Computed values

At the HSE level, tetragonal niobyl phosphate shows a theoretical direct gap Eg^dir of 5.20 eV and a theoretical Eg (with SOC) of 5.02 eV.
At the DD-r²SCANH with spin-orbit coupling level, Ca2Hf3O10S2Sr4 [P2_1/c, no. 14] shows a DD-r²SCANH direct–fundamental gap difference Eg,dir − Eg of 0.00 eV.
According to r²SCAN+U+rVV10, BH2O5V [P-1, no. 2] has a bulk modulus K of 40 GPa.
At the r²SCAN level, CoFePt7 [P312, no. 149] (remark: the magnetic order is undecided) shows a magnetic moment per atom of 0.9 μB/atom.
According to r²SCAN+rVV10, MgPb2Se3 [P2_1/m, no. 11] has a magnetic moment per atom of 0.0 μB/atom.
At the r²SCAN level, the (111) surface of Fe5Pd3 [C2/m] shows an E_surf of 1.9 J/m^2.
At the r²SCAN+rVV10 level, the (2 0 -1) surface of vanadyl arsenate [P2_1/c, no. 14] shows an E_surf of 0.8 J/m^2.
At the r²SCAN level, Ca3Ge2 [R-3] shows a shear modulus μ of 24 GPa and an elastic modulus of 59 GPa.
At the r²SCAN level, Y2ZrN3 [P-3m1] shows a mass per unit volume of 6.33 g/cm3, an E_coh per atom of 6.68 eV per atom and a DOS at the Fermi level of 0.177 per eV per atom.
According to r²SCAN, Sc3ZrC2SbHF [P6_3mc, no. 186] has a magnetic moment per atom of 0.0 μB/atom.
According to r²SCAN, AlF15Mg2OZn5 [Pmm2, no. 25] has a shear modulus μ of 45 GPa and an elastic modulus of 120 GPa.
According to r²SCAN, the (2-1-12) surface of PbSb2O6-type calcium metaantimonate [P-31m, no. 162] has an E_surf of 1.2 J/m^2.
At the r²SCAN level, the (2 0 1) surface of CaPdSr [Pnma, no. 62] shows an E_surf of 0.5 J/m^2.
According to HSE, Mg3In2AlP3Se2S [Pmn21] has a theoretical E_gap of 2.6 eV.
At the r²SCAN+rVV10 level, Ba2Ga [Pnma, no. 62] shows a mass per unit volume of 4.89 g/cm3, a decomposition energy ΔEd (compound minus competing phases) of 23 meV per atom, an E_coh per atom of 2.82 eV per atom and a DOS at the Fermi level of 1.20 per eV per atom.
At the r²SCAN level, the (1 1 0) surface of iridium trioxide [Im-3, no. 204] (alt. termination) shows an E_surf of 0.7 J/m^2.
At the r²SCAN level, the (11-23) surface of Ta4MnAl7 [R-3m] shows an E_surf of 2.1 J/m^2.
At the r²SCAN level, Mn5Ga2Ge [P4/mmm] shows a max. atomic moment of 3.76 μB, a magnetisation μ0M of 0.00 T, a spin polarization ratio at the Fermi energy (absolute value) of 0.00 % and an energy advantage of parallel spin alignment over the best alternative arrangement of -81 meV per magnetic atom.
At the r²SCAN level, the (0001) surface of Cs4Rb8Cu12SbO4(AsO4)7 [R3m] shows an E_surf of 0.4 J/m^2.
According to r²SCAN, Cu2Nb3Pb2 [P4/mmm, no. 123] has a volume of 21 Å^3/atom.
At the r²SCAN+rVV10 level, Ca4I12LiNaRb2 [P2_1/c, no. 14] shows a bulk modulus K of 17 GPa.
When KMgBi (P4/nmm) is measured, the band gap is 0.02 eV (single crystal, 5.2 K, scanning tunnelling spectroscopy). According to r²SCAN, KMgBi [P4/nmm] has a theoretical E_gap of 1.0 eV.
At the r²SCAN level, TbRu2Si2 [I4/mmm] shows an enthalpy of formation of -1.0 eV per atom.
At the r²SCAN+rVV10 level, Cu11Mg2BeInSn5Te20 [I-4] shows a shear modulus μ of 21 GPa and an elastic modulus of 56 GPa.
At the r²SCAN level, the (0 0 1) surface of Ag8Hf16NiTe7 [P4mm, no. 99] (slab: large) shows a r²SCAN adsorption energy of H of -0.46 eV, a r²SCAN adsorption energy of Cl of -1.79 eV and an E_ads(H) − E_ads(Cl) (r2SCAN) of 1.33 eV.
According to r²SCAN, AlPt5Th [P4/mmm, no. 123] has an enthalpy of formation of -1.0 eV per atom.
According to r²SCAN+rVV10, AlAsF4Hg3S [P3m1, no. 156] has a magnetic moment per atom of 0.0 μB/atom.
According to r²SCAN, the (001) surface of TiTaBi [P4/nmm] has a work function of 4.2 eV.
At the r²SCAN+U level, Pb2ThO4 [I4/mmm] shows an enthalpy of formation of -2.6 eV per atom.
According to r²SCAN, CaLi3N4SiY [C2/m, no. 12] has an electronic dielectric permittivity εel (r2SCAN meta-GGA) of 5.25.
At the r²SCAN level, the (01-12) surface of Al2Cr4O9 [P-3c1, no. 165] shows an E_surf of 1.7 J/m^2.
According to r²SCAN+rVV10, RbLa4InTe4 [C2/m] has a volume of 37 Å^3/atom.